CdZn₃Te₄ in P-4m2, no. 115, neutral cadmium vacancy, 32-atom simulation cell, with respect to the elemental phases by r2SCAN+D4 => defect formation energy 2.55 eV
MgCu₂O₃ in Pmmn, no. 59, carbon substituting for oxygen (5-fold site), dopant: C, 16.7% by r²SCAN => density of states within about 0.4 eV of the Fermi level 0.329 states/eV per atom
Y₅RhAu₄(110) slab in P4/mmm, no. 123, film 9.9 angstroms in thickness by HISS => work function 3.43 eV
SrIr₂CuGa₄(11-20) slab in R-3m, no. 166, film 10.6 angstroms in thickness by BEEF-vdW (remark: doubtful: it includes the strain energy of another functional's geometry) => surface energy 0.91 J/m2
Sc₁₀As₃Se₃ in P31m, no. 157, neutral scandium vacancy (5-fold site), 48-atom simulation cell, with respect to the elemental phases by PET-OMat-S (machine-learned potential) => defect formation energy 1.21 eV
Fe₂Pt₂Ni₃ in C2/m, no. 12 by PBEsol => volume 12.1 Å³/atom
In₅Ga₃Te₄Se₄ in Cm, no. 8, isolated sheet, layer count 1 by PET-MAD-S 1.6+D3(BJ) (machine-learned potential) => cleavage energy 0.32 J/m2
Cs₂PbF₆(10-10) slab in P-3m1, no. 164, film 11.1 angstroms in thickness by HSE06 => mean distance to the nearest neighbour 2.294 Å, distance between the film's outermost nuclei 9.096 Å, shortest distance between two atoms 2.047 Å
NiAs-type PtSn in P63/mmc, Cr substituting for Sn, 1 in 16 by PET-OMat-S (machine-learned potential) => substitution energy 1.95 eV
BaCaIrZn₆ in P3m1, no. 156 by r2SCAN+SOC => energy of formation -0.21 eV/atom
TiGeO₄ in P2₁/c, no. 14 by PBEsol+U => theoretical band gap 2.04 eV
Sc₃CoCu₂(110) slab in P4/mmm, no. 123, film 8.9 angstroms in thickness by r2SCAN+rVV10 => net moment 0.07 μB/atom
Sn₂HfSiO₆ in R3, no. 146, isolated sheet, layer count 1 by rMS-RPBEl (remark: doubtful: it includes the strain energy of another functional's geometry) => energy of formation -2.15 eV/atom
Nb₃VGa₂C₂(11-20) slab in P3m1, no. 156, film 6.1 angstroms in thickness by MACE-MPA-0 (machine-learned potential) => surface energy 2.20 J/m2
In2GaAlAs4 in I-42m, Pb substituting for Ga, 1 in 5 by HSE06 (remark: doubtful) => net spin moment of the cell 1 μB
trirutile nickel tantalate by PBEsol+U => largest spin moment on one atom 1.800 μB; vs expt.: ordered moment 1.93 μB (tri-rutile, for Ni, 2 K, neutron powder diffraction)